DFT results

Task: estimate the DFT-PBEsol result for CsAcTe2 (Cmcm).
Answer: volume 44.3 Å³ per atom

Q: What does DFT-r2SCAN give for Zn2Ga2Al3 (C2/m)?
A: The volume is 15.9 Å³ per atom.

Task: estimate the DFT-r2SCAN result for Pb3ZnSTe2Se (Pm).
Answer: volume 31.2 Å³ per atom

Task: estimate the DFT-PBEsol result for Fe3RuAl12 (Amm2).
Answer: volume 15.7 Å³ per atom

Q: What does SevenNet-0+D3(BJ) (machine-learned potential) give for Sb6SSe3Te5 (Cm)?
A: The volume is 28.8 Å³ per atom.

Q: What does DFT-r2SCAN give for V5Se4 (I4/m)?
A: The volume is 15.9 Å³ per atom.

Task: estimate the DFT-HSE06 result for CdZn2SeTe2 (I-4m2).
Answer: volume 28.9 Å³ per atom

Q: What does r2SCAN+rVV10 give for CrRh3 (Pm-3m)?
A: The volume is 13.4 Å³ per atom.

Q: What does rev-vdW-DF2 give for InSbGeTe4 (R3m)?
A: The volume is 30.4 Å³ per atom.

Q: What does N12 give for Hf2Ta2GaSi (C2)?
A: The volume is 17.3 Å³ per atom.

Task: estimate the DFT-r2SCAN result for TiRu3P2 (Pmc21).
Answer: volume 13.4 Å³ per atom

Q: What does AM05 give for ordered Mg2AgIn0.5Ga0.5S4 (Amm2)?
A: The volume is 23.1 Å³ per atom.

Task: estimate the PET-OMat-S (machine-learned potential) result for Co2BiO6 (P-31m).
Answer: volume 10.9 Å³ per atom

Task: estimate the MACE-MPA-0 (machine-learned potential) result for ScHfTi6 (Amm2).
Answer: volume 18.5 Å³ per atom

Q: What does DFT-PBEsol give for LiInSi2O6 (C2/c)?
A: The volume is 11.3 Å³ per atom.
When it is measured, the volume is 11.19 Å³/atom (diffraction).

Q: What does DFT-r2SCAN give for CoRh3As4S4 (R3)?
A: The volume is 15.8 Å³ per atom.

Task: estimate the DFT-PBEsol result for CoAu5InSn (Pm).
Answer: volume 17.3 Å³ per atom

Q: What does DFT-r2SCAN give for ordered RbTl2Ta0.5Nb0.5Se4 (P-42m)?
A: The volume is 33.0 Å³ per atom.

Q: What does DFT-PBEsol give for LaYBiTe (R3m)?
A: The volume is 31.5 Å³ per atom.

Task: estimate the PET-OMAD-S+D3(BJ) (machine-learned potential) result for ordered InAs0.5Sb0.5 (Pmc21).
Answer: volume 30.2 Å³ per atom

Task: estimate the PET-OMat-S (machine-learned potential) result for V (Im-3m).
Answer: volume 13.4 Å³ per atom
Measurements on V (Im-3m) find a volume of 13.83 Å³/atom (diffraction).

Q: What does DFT-PBEsol give for Cd2OS (I-42d)?
A: The volume is 20.1 Å³ per atom.

Task: estimate the SevenNet-0 (machine-learned potential) result for PtAg2Hg2Cu3 (Pmmm).
Answer: volume 16.5 Å³ per atom

Task: estimate the r2SCAN+SOC result for half-Heusler CaAuBi.
Answer: volume 27.5 Å³ per atom
In the lab, CaAuBi (F-43m) shows a volume of 26.80 Å³/atom (diffraction).